Simulation summary

Compound	Symmetry	Case	experimental value	Method	Remark	Result
PbGe2C	P3m1	-2% biaxial strain in the (0001) plane	-	optB88-vdW	-	density of states within about 0.2 eV of the Fermi energy 0.440 states/eV per atom; avg. Fermi velocity v_F 5.680 10⁵ m/s
niggliite (PtSn)	-	-	-	SCAN	-	density of states within about 0.2 eV of the Fermi energy 0.336 states/eV per atom; avg. Fermi velocity v_F 10.43 10⁵ m/s
SnZrO3	P4mm	-	-	DFT-r2SCAN	-	calculated energy gap 1.62 eV
Na2MgSe2	Ibam	-	-	mBJ	-	m_e* 0.32 m0
Na3As (trisodium arsenide)	Fm-3m	-	Na3As (P63/mmc): volume 25.17 Å³/atom (diffraction)	r²SCAN+D3(BJ)	-	average volume per atom 21.4 A^3/atom
NaFeN	P63mc	+1% biaxial strain in the (10-10) plane	-	PET-OMat-S+D3(BJ) (machine-learned potential)	-	ΔE vs. the undeformed cell 1.238 meV per atom; average in-plane stress (tensile positive) 1.425 GPa
RbW2O6	Fm-3m	-	-	PET-OMAD-S (machine-learned potential)	-	frequency of the lowest Γ-point optical mode (negative values denote imaginary frequencies) 164.6 cm⁻¹
rock-salt lutetium monobismuthide	Fm-3m	+0.8% uniaxial strain along [111]	-	DFT-PBEsol	without LO-TO splitting	highest Γ-point phonon frequency 121 cm⁻¹
MgPbCl2Br2	Cm	on the lattice of MgCdCl2Br2	-	HSE06@PBE	-	calculated direct band gap 4.308 eV
CdZnTi2O6	R3	+1% biaxial strain in the (0001) plane	-	MACE-MPA-0 (machine-learned potential)	-	ΔE vs. the undeformed cell 2.491 meV per atom; average in-plane stress (tensile positive) 3.456 GPa
ordered Mg0.5Zn0.5O	R-3m	+1% biaxial strain in the (0001) plane	-	CHGNet 0.3.0 (machine-learned potential)	-	ΔE vs. the undeformed cell 1.760 meV per atom; average in-plane stress (tensile positive) 2.786 GPa
Hf3Se5S	-	sheet, +2.4% biaxial strain in its plane	-	TPSS	-	hole conductivity effective mass (directional harmonic mean) 0.212 m0
ordered HfS0.4Se1.6	P-3m1	-	-	PBE+D3(BJ)	-	a-axis lattice constant 3.694 Å; c-axis length 30.07 Å; theoretical density 7.423 g cm⁻³; mean NN distance 2.632 Å; minimum first-shell distance around S 2.542 Å; longest S bond length in the first coordination shell 2.542 Å
L12 lanthanum tristannide	-	-	-	DFT (LDA)	doubtful	density of states within about 0.2 eV of the Fermi energy 0.635 states/eV per atom; avg. Fermi velocity v_F 5.764 10⁵ m/s
InGaNSb	R3m	-0.8% uniaxial strain along [0001]	-	DFT-PBEsol	-	mean transverse strain ε_trans 0.233 %
Zr6CN3	R3	+2.25% uniaxial strain along [0001], other dimensions held	-	DFT-PBE	-	density of states within about 0.2 eV of the Fermi energy 0.636 states/eV per atom; ΔE vs. the undeformed cell 7.600 meV per atom; applied uniaxial stress (σ > 0 for tension) 7.426 GPa